Simulation summary

Compound & Symmetry & System & Functional & Remark & Atomic volume [Å³/atom] & observed \\
\hline
Cs2NaRhCl6 & P-3m1 & - & DFT (PBEsol) & - & 29 & - \\
monoclinic ordered Mo$_{0.75}$W$_{0.25}$O$_{3}$ & Pm, monoclinic & - & hybrid DFT (HSE06) & - & 14 & - \\
orthorhombic Ni2 Sn1 Zr2 & Cmmm, orthorhombic & - & DFT (PBEsol) & - & 17 & Ni2 Sn1 Zr2 (P4/mbm): volume 17.05 Å³/atom (diffraction) \\
TiSiC2 & P-4m2 & at 15 GPa & DFT (LDA) & - & 11 & - \\
triclinic As1 In1 S3 Se1 & P1, triclinic & - & DFT (LDA) & - & 24 & - \\
tetragonal Au1 Ca1 Mn1 Si2 & I$\bar{4}$m2, tetragonal & - & hybrid DFT (HSE06) & - & 19 & - \\
Mg2Co3Ga & R-3m & -2% biaxial strain in the (0001) plane & hybrid DFT (HSE06) & doubtful & 15 & - \\
cubic Cu3 Li1 Te4 Ti1 & P$\bar{4}$3m, cubic & - & r2SCAN+SOC & - & 25 & - \\
tetragonal Al5 Ga1 P6 & P$\bar{4}$m2, tetragonal & at 2 gigapascals & r2SCAN-L & - & 20 & - \\
trigonal Ga2 Lu1 Pt2 Sr1 & P$\bar{3}$m1, trigonal & - & DFT (PBEsol) & - & 21 & - \\
trigonal Br2 Cl1 Rb3 & P$\bar{3}$m1, trigonal & at 0.5 gigapascals & MS2 & - & 39 & - \\
Ir2Ni & P-3m1 & -2% uniaxial strain along [11-20] & DFT (PBEsol) & - & 13 & - \\
trigonal K1 Rh1 S2 & P$\bar{3}$m1, trigonal & - & r2SCAN+D3(BJ)-ATM & - & 20 & - \\
tetragonal Co1 Fe2 Pt5 & I4/mmm, tetragonal & - & HSEsol & - & 14 & - \\
orthorhombic Cd1 O3 Sr2 & Immm, orthorhombic & - & SCAN+rVV10 & - & 16 & - \\
tetragonal magnesium chloride & I$\bar{4}$2d, tetragonal & - & N12 & doubtful: it relaxed to a cell whose proportions differ from the given one's by over 8% & 37 & MgCl2 (P-3m1): volume 22.68 Å³/atom (diffraction) \\
rhombohedral As3 Bi4 Ga2 In5 & R3m, rhombohedral & - & DFT (r2SCAN) & - & 32 & - \\
monoclinic ordered Ge$_{0.875}$Si$_{0.125}$ & Cm, monoclinic & - & DFT (LDA) & - & 22 & - \\
hexagonal Ni$_{3}$Sn & - & under uniaxial strain of -2.4% in the [1$\bar{1}$00] direction & r2SCAN+SOC & - & 12 & unstrained Ni3Sn (P63/mmc): volume 12.89 Å³/atom (diffraction) \\
delafossite copper gallium oxide & R$\bar{3}$m, rhombohedral & - & PET-OMAD-S (machine-learned potential) & - & 11 & volume 11.32 Å³/atom (diffraction) \\
Mg3Sb2 & P-3m1 & +0.5% uniaxial strain along [0001] & DFT (r2SCAN) & - & 26 & unstrained Mg3Sb2 (P-3m1): volume 26.18 Å³/atom (diffraction) \\
rhombohedral Cu1 La2 & R$\bar{3}$m, rhombohedral & - & PET-OMat-S (machine-learned potential) & - & 30 & - \\
orthorhombic Ag2 Ge1 In1 Sr1 & Imm2, orthorhombic & - & DFT (r2SCAN) & - & 23 & - \\
ZrNiCuAl & F-43m & - & DFT (LDA) & - & 14 & - \\